Simulation summary

At the HSE06 level, a (100)-oriented Mg2SnO4 surface (Pbam, orthorhombic) (5.2-Å-thick slab) shows an IP of 7.72 eV.
At the PBE level, a (001)-oriented cubic CsO4Cl surface (F-43m, cubic) (4.0-Å-thick slab) shows an electron affinity χ of 1.51 eV.
At the PBE level, a substitutional In impurity at the Mg site (In_Mg) in SrMg2As2 (P-3m1, trigonal) (8.33% In-doped, at a (0001) biaxial strain of -3% (ordered structure's axes)) shows a unit cell dimension a of 4.311 Å, a c lattice constant of 7.593 Å, an average distance from the dopant site to its 4 nearest neighbors of 2.734 Å and a lattice volume change on a per-atom basis of 0.288 %.
According to SevenNet-0 (machine-learned potential), neutral antisite Co on the Sb sublattice (Co_Sb) in half-Heusler ZrCoSb (24-atom supercell, referenced to the pure elements) has a defect formation enthalpy ΔHf of 1.97 eV.
According to MACE-MPA-0 (machine-learned potential), a (11-20)-oriented ordered Cd0.5Zn0.5S surface (P3m1, trigonal) (5.9-Å-thick slab) has a surface energy per unit area of 0.33 J/m^2.
At the PBE level, a two-dimensional structure of GeBiSbTe4 (R3m, rhombohedral) (2-layer) (remark: doubtful) shows an IP of 4.62 eV.
According to PBE, a neutral N vacancy in TiMoN (P3m1) (27-atom cell) has a D(E) averaged from about 0.4 eV below to about 0.4 eV above EF of 0.556 states/eV per atom.
According to PBE, a (110)-oriented ordered Zn0.5Cd0.5Te surface (I-42d, tetragonal) (8.9-Å-thick slab) has a calculated lowest direct bandgap of 1.655 eV.
At the rev-vdW-DF2 level, a (110)-oriented In2O3 surface (C2/m, monoclinic) (12.7-Å-thick slab) shows an electron affinity χ of 5.36 eV. In the lab, In2O3 (Ia-3) shows an electron affinity of 4.45 eV.
According to PET-OMat-S (machine-learned potential), sidorenkite (Na3MnCPO7) has a V/N of 12.5 Å^3/atom. When Na3MnCPO7 (P21/m) is measured, the volume is 12.01 Å³/atom (300 K, diffraction).
According to r2SCAN, a (11-20)-oriented CoPtSi4 surface (R-3m, rhombohedral) (7.8-Å-thick slab) has a work function Φ of 5.12 eV.
According to PET-OMat-S (machine-learned potential), a (110)-oriented CsCl-type NiAl surface (12.1-Å-thick slab) has a surface energy per unit area of 1.57 J/m^2.
At the r2SCAN level, Si substituting for Ga in Li2AuGa (F-43m) (1 in 8) shows a unit cell dimension a of 6.144 Å, an average distance from the dopant site to its 8 nearest neighbors of 2.613 Å and a lattice volume change on a per-atom basis of -0.925 %.
At the PBE level, the (100) surface of ScZr3Si4 (Imm2) (3.8 Å film) shows an average distance from each atom to its closest neighbor of 2.582 Å, a distance between the top and bottom atomic planes of the slab of 2.622 Å and a shortest interatomic distance d_min of 2.427 Å.
At the LDA level, a (0001)-oriented W4Re surface (R-3m, rhombohedral) (9.1-Å-thick slab) shows a work function Φ of 4.30 eV.
At the PBEsol level, a (001)-oriented Ti surface (Fm-3m, cubic) (12.2-Å-thick slab) shows a surface energy per unit area of 1.80 J/m^2. In the lab, Ti (phase not stated) shows a mean surface energy of 1.7 J/m² (high temperature, printed temperature unit doubtful).
At the rVV10 level, a neutral Mo-on-Te antisite (next to 3 Mo) in WMo3Se4Te4 (Imm2) (24-atom cell) (remark: doubtful) shows a net μ_spin per cell of 0.220 μ_B and a maximum local spin moment of 0.094 μ_B.
At the PBEsol level, marcasite CrSb2 shows a unit cell dimension a of 6.022 Å, a b of 6.765 Å, a c lattice constant of 3.149 Å, a volumetric mass density of 7.650 g/cm³, an average distance from each atom to its closest neighbor of 2.654 Å and a shortest interatomic distance d_min of 2.654 Å. As measured, it has a = 6.02 Å (γ oP6, on the paper's own axes) and a density of 7.25 g/cm³ (loellingite, 80 K).
According to PBE, Sc3Hf2ZrFeTe2 (Amm2) (remark: doubtful) has a magnetic moment per atom of 0.06 μ_B/atom.
According to r2SCAN+D3(BJ), a sheet of tolbachite (CuCl2) (C2/m) (2 layers) has a maximum local spin moment of 0.564 μ_B.
According to PBE, the (0001) surface of α-quartz GeO2 (P3121) (5.8 Å film) has a surface energy per unit area of 1.58 J/m^2.
According to optB86b-vdW, Ru2Co4PtGe2Si2 (P3m1, trigonal) has a magnetic moment per atom of 0.03 μ_B/atom.
According to PET-OMat-S (machine-learned potential), Bi3Fe3S8 (R-3m, rhombohedral) has a V/N of 23.1 Å^3/atom.
According to HSE06, a (100)-oriented Zn5S3SeTe surface (Imm2, orthorhombic) (3.9-Å-thick slab) has a calculated band gap of 2.77 eV.
According to PBEsol, the (311) surface of SrH2 (Fm-3m) (10.6 Å film) (remark: doubtful: it includes the strain energy of another functional's geometry) has a surface energy per unit area of 0.79 J/m^2.
According to PBE, a substitutional Al impurity at the Mn site (Al_Mn) in KMn2As2 (I4/mmm, tetragonal) (1 out of 10) has a unit cell dimension a of 3.995 Å, a c lattice constant of 14.11 Å, an average distance from the dopant site to its 4 nearest neighbors of 2.505 Å and a lattice volume change on a per-atom basis of 2.055 %.
At the PET-MAD-S 1.6 (machine-learned potential) level, a (111)-oriented L12 HfIr3 surface (4.5-Å-thick slab) shows a surface energy per unit area of 2.71 J/m^2.
According to RPBE, ScInGa2O6 (Cm, monoclinic) (remark: doubtful) has a mh* (harmonic average over directions) of 1.942 m₀.
According to rVV10, a neutral Se vacancy in 2H-WSe2 (P63/mmc) (24-atom cell, W-rich) has a defect formation enthalpy ΔHf of 2.21 eV.
At the PBE level, a (11-20)-oriented CuGaSSe surface (P3m1, trigonal) (7.7-Å-thick slab) shows an IP of 5.11 eV.
According to PET-OMat-S+D3(BJ) (machine-learned potential), Bi substituting for Sb in Ga2AlAs2Sb (Cm) (1 in 6) has a ΔE_sub of 0.53 eV.
At the PBE level, InGa2N3 (Cm, monoclinic) shows an effective mass of electrons of 0.08 m₀.